| Formula | Space group | Case | Theory | Remark | Result | experiment |
|---|---|---|---|---|---|---|
| PdCo2Ni | P4/mmm | - | DFT (r2SCAN) | doubtful | net spin moment 1.23 μ_B/atom | - |
| Ga2SeS | P-3m1 | - | RPBE+D3 | - | calculated direct band gap 1.116 eV | - |
| ScPb2NbO6 | Amm2 | - | DFT (PBEsol) | - | calculated direct band gap 2.759 eV | ScPb2NbO6 (alloy, Pm-3m): band gap = 3.2 eV (optical absorption edge) |
| CuAu-ordered GaInP2 | P-4m2 | - | DFT (PBEsol) | - | density 4.521 g/cm3; avg. NN distance rNN 2.417 Å; cell parameter a 3.988 Å; lattice parameter c 5.692 Å; mean bond length between the In site and its 4 nearest neighbours 2.522 Å | - |
| BaCaTi2O6 | R3m | - | DFT (PBEsol) | - | V/N 12.1 A^3/atom | - |
| HfZrO4 | Pc | - | DFT (LDA) | - | calculated band-gap energy 3.86 eV | - |
| BiScO3 | Pmm2 | - | DFT (PBE) | - | formation energy -2.20 eV atom⁻¹ | - |
| Cs2MgH2F2 | I4/mmm | - | DFT (PBEsol) | - | V/N 18.5 A^3/atom | - |
| phenacite-type Ge3N4 | - | initial structure: P63/m | SevenNet-l3i5+D3(BJ) (machine-learned potential) | - | V/N 12.5 A^3/atom | - |
| trigonal Te | P3_121 | biaxially strained by +2% in the (0001) plane, cell otherwise fixed | PET-OMat-S (machine-learned potential) | - | lowest zone-center optical phonon frequency (negative if imaginary) 71.90 cm⁻¹ | - |
| LaNi2Si2 | I4/mmm | - | DFT (r2SCAN) | - | V/N 16.3 A^3/atom | - |
| IrPtGeSi | Pm | biaxially strained by +3% in the (001) plane, cell otherwise fixed | DFT (PBE) | - | calculated band-gap energy 0.00 eV | - |
| Cd2SSe | R-3m | - | DFT (LDA) | - | mean Fermi velocity ⟨vF⟩ 3.744 10⁵ m/s | - |
| CoNi2Cu2 | R-3m | - | revPBE | - | density of states N(E) averaged over approximately EF ± 0.2 eV 1.012 states/eV per atom; degree of spin polarisation around EF -66.22 %; largest on-site spin moment 1.770 μ_B | - |
| zinc-blende ZnS | F-43m | - | HSE06@PBE | - | calculated direct band gap 3.550 eV | band gap = 3.8 eV (cubic, single crystal) |
| Rb2S3 | Cmc2_1 | (100) in-plane biaxial strain of +0.5% | DFT (PBE) | - | longest Rb–X distance (X = first-shell neighbor) 3.862 Å; strain perpendicular to the (100) plane -0.338 % | - |
| LiZr2S4 | C2/m | - | MS2 | - | density of states N(E) averaged over approximately EF ± 0.2 eV 0.342 states/eV per atom | - |
| VOBr | - | free-standing 2D crystal, ε_biax = +2% in plane | revPBE | - | net spin moment 0.67 μ_B/atom | - |
| KSn2Br5 | I4/mcm | - | DFT (r2SCAN) | - | V/N 32.4 A^3/atom | - |
| LiNbO3 | C2/m | - | PW91 | - | formation energy -2.63 eV atom⁻¹ | LiNbO3 (R3c): formation enthalpy = -1338 kJ/mol |
| GeSc2Te4 | I-4m2 | - | DFT (PBEsol) | - | V/N 28.0 A^3/atom | - |
| TiMoN2 | Pmm2 | - | WC | doubtful | density of states N(E) averaged over approximately EF ± 0.2 eV 0.083 states/eV per atom | - |
| BaSrHfTaO6 | F-43m | - | DFT (PBE) | - | formation energy -3.12 eV atom⁻¹ | - |
| Fe2PdNi | P3m1 | P = 10 GPa | DFT (PBEsol) | - | relative volume change -4.380 % | - |